Calculated properties

formula  symmetry  experimental value  method  result
monoclinic Na₃VF₆  #14  -  r²SCAN+U  net magnetization 0.19 T
orthorhombic YPd₅Al₇  #44  -  r2SCAN  CIELAB lightness 79; a* 3; CIELAB b* 9; colour coordinate C* (CIELAB) 10
tetragonal MgZrWO₆  #102  -  r2SCAN  Zr 4d PDOS per atom integrated over occupied states 1.7; Zr 4d-band center vs. VBM (occupied states) -3.58 eV; W 5d PDOS per atom integrated over occupied states 3.0; W 5d-band center vs. VBM (occupied states) -4.66 eV; O 2p PDOS per atom integrated over occupied states 5.0; O 2p-band center vs. VBM (occupied states) -2.63 eV
tetragonal MgRhSi  #129  -  r2SCAN  V_zz(Mg) -1.50 ×10²¹ V/m²; η_Q(Mg) 0.00; magnitude of the Mg quadrupole coupling constant 7.20 MHz; frequency of the uppermost Mg NQR line 2.16 MHz; V_zz(Rh) 1.13 ×10²¹ V/m²; η_Q(Rh) 0.00
CsRe6S8Br3  P21/c  -  r2SCAN  formation enthalpy -0.84 eV per atom
tetragonal BaSc₂P₂  #139  -  r²SCAN+rVV10  electronic DOS at the Fermi energy 0.40 per eV per atom
monoclinic NiV₂O₆·4H₂O  #15  -  r²SCAN+U  effective mass of electrons 9.10 mₑ
monoclinic MgNb₂O₆  #12  -  r2SCAN  incompressibility 115 GPa
GaIrCl6  C2  -  r²SCAN+rVV10  energy above the ground-state hull 0.0 meV/atom; cohesive energy 3.41 eV per atom; theoretical density 4.38 g/cm3; DFT+SOC formation energy -1.100 eV per atom
trigonal NaLiNbBr₆  #163  -  r²SCAN+rVV10  V_zz(Br) 18.6 ×10²¹ V/m²; η_Q(Br) 0.51; magnitude of the Br quadrupole coupling constant 139 MHz; frequency of the uppermost Br NQR line 72.4 MHz
trigonal Cs₃Pb₂SnCl₉  #164  -  r²SCAN+rVV10  d_NN(Sn–Cl) 2.76 Å; d_NN(Pb–Cl) 2.81 Å; d_NN(Cs–Cl) 3.95 Å
triclinic C₁₁H₁₉NO₄  #1  volume 9.08 Å³/atom (293 K, diffraction)  r²SCAN+rVV10  atomic volume 8.2 Å3/atom
orthorhombic CuAg₆Zn₅  #71  -  r2SCAN  CIELAB lightness 87; a* 7; CIELAB b* 7; colour coordinate C* (CIELAB) 10
orthorhombic PtAgAu₄  #36  -  r2SCAN  atomic volume 17.1 Å3/atom
rhombohedral AgMn₃Sn₂S₈  #160  -  r2SCAN  Ag 4d partial density of states at the Fermi level per eV per Ag atom 0.19; Mn 3d partial density of states at the Fermi level per eV per Mn atom 0.48; Sn 5s partial density of states at the Fermi level per eV per Sn atom 0.094; Sn 5p partial density of states at the Fermi level per eV per Sn atom 0.057; S 3p partial density of states at the Fermi level per eV per S atom 0.38
orthorhombic Pb₂HfS₄  #55  -  r²SCAN+rVV10 shifted to the HSE06 gap  RI (long-wavelength limit) 3.04; high-frequency relative permittivity 9.24; refractive index at a wavelength of 589 nm 3.55; birefringence in the long-wavelength limit 0.258; birefringence at 589 nm 0.552; direct-transition absorption onset at α = 1 × 10⁴ cm⁻¹ 1.98 eV